## Ti4Ni7Ge6 in Im-3m
PET-OMat-S (machine-learned potential) results
longitudinal speed of sound in a polycrystal: 5.547 km/s
transverse speed of sound in a polycrystal: 2.782 km/s
elastic Debye temperature: 390.1 K

## W2Mo3 in C2/m, +1% uniaxial strain along [001]
r2SCAN results
volume: 15.9 Å³/atom

## Sn3Se4Te2 in P-3m1, +2% biaxial strain in the (0001) plane
PBE+D3(BJ) results
energy relative to the unstrained cell: 4.668 meV/atom
mean in-plane stress, positive in tension: 1.179 GPa

## La3BiAl2O9 in P4/mmm
PBEsol results
density: 7.099 g/cm³
mean distance to the nearest neighbour: 2.078 Å
lattice constant a: 4.046 Å
lattice constant c: 11.77 Å
mean distance from the Bi site to its 6 nearest neighbours: 2.111 Å

## CrAsSe4, nanosheet, -3% biaxial strain in its plane
LDA results
density of states within about 0.2 eV of the Fermi level: 0.535 states/eV per atom
spin polarisation near the Fermi level: 48.00 %
largest spin moment on one atom: 1.973 μB
energy relative to the unstrained cell: 20.76 meV/atom
mean in-plane stress, positive in tension: -3.319 N/m

## Sn2GeSiO8 in Cmmm, -2.4% uniaxial strain along [001]
PBEsol results
lattice constant a: 6.431 Å
lattice constant b: 6.525 Å
lattice constant c: 5.878 Å
density: 6.276 g/cm³
mean distance to the nearest neighbour: 1.862 Å
shortest distance from Ge to its first shell of neighbours: 1.872 Å

## HfSi in Cmcm
PET-OMat-S (machine-learned potential) results
volume: 17.8 Å³/atom
lab value: HfSi (Pnma): volume = 16.97 Å³/atom (diffraction)

## cubic Ag2O in Pn-3m, -1.6% biaxial strain in the (001) plane
HSE06 results
computed band gap: 1.19 eV
lab value: unstrained Ag2O (Pn-3m): band gap = 1.2 eV (300 K)

## PtTe2, nanosheet, +1.5% uniaxial strain along a shortest lattice vector
PBE+SOC results
hole mass (harmonic mean over directions): 0.382 m_e

## Co3Al4 in C2/m
MEAM (force field) results
remark: doubtful: it relaxed to a cell whose proportions differ from the given one's by over 8%
bulk modulus: 116 GPa

## CdZn2SeTe2 in Cm, -2.4% biaxial strain in the (010) plane
r2SCAN results
longest distance from Se to its first shell of neighbours: 2.628 Å
strain normal to the (010) plane: 2.067 %

## SnGe2N4 in Imma
r2SCAN+rVV10 results
formation energy: -0.01 eV/atom

## Li2H6SeSO10 in P1, +1.6% biaxial strain in the (010) plane, other dimensions held
PBEsol results
computed band gap: 4.05 eV

## Li2NbOsO6 in R3, -2.4% biaxial strain in the (0001) plane, other dimensions held
PBE results
remark: doubtful
density of states within about 0.2 eV of the Fermi level: 0.357 states/eV per atom

## PtNi in R-3m
PBEsol results
magnetic moment: 0.49 μB/atom
lab value: PtNi (disordered, Fm-3m): saturation moment per atom = 0.25 μB (disordered, vibrating sample magnetometer)

## LiZn2 in P63/mmc
PET-OMat-S (machine-learned potential) results
formation energy: -0.20 eV/atom

## Ba3HfSn2S9 in Cmmm
LDA results
remark: doubtful: it includes the strain energy of another functional's geometry
formation energy: -1.37 eV/atom

## WS2 in P63/mmc, +3% uniaxial strain along [11-20], other dimensions held
r2SCAN results
mean electronic relative permittivity: 11.32
long-wavelength refractive index (mean over directions): 3.365
lab value: unstrained WS2 (3R, R3m): electronic permittivity = 19 (in the basal plane, 298 K, derived from reflectance at 0.83 um); unstrained WS2 (layered, uniaxial, P63/mmc): refractive index = 2.44 (at 1550 nm, along c, spectroscopic ellipsometry)

## BeCd2HgTe4 in Pm, -0.75% biaxial strain in the (010) plane
PET-MAD-S 1.6 (machine-learned potential) results
volume: 31.4 Å³/atom

## 3C-SiC in F-43m, +0.5% biaxial strain in the (001) plane
MACE-MPA-0 (machine-learned potential) results
energy relative to the unstrained cell: 0.581 meV/atom
mean in-plane stress, positive in tension: 1.749 GPa

## FeCoPd in P3m1
LDA results
magnetic moment: 1.59 μB/atom

## Zn5Se3Te2 in Imm2, +2% uniaxial strain along [001]
PBEsol results
electron effective mass: 0.08 m_e

## PbSnSTe in Pmm2, +1.5% biaxial strain in the (001) plane
MACE-MPA-0 (machine-learned potential) results
volume: 32.3 Å³/atom

## AgGaSSe in C2, C2 order
r2SCAN results
remark: doubtful: it includes the strain energy of another functional's geometry
formation energy: -0.57 eV/atom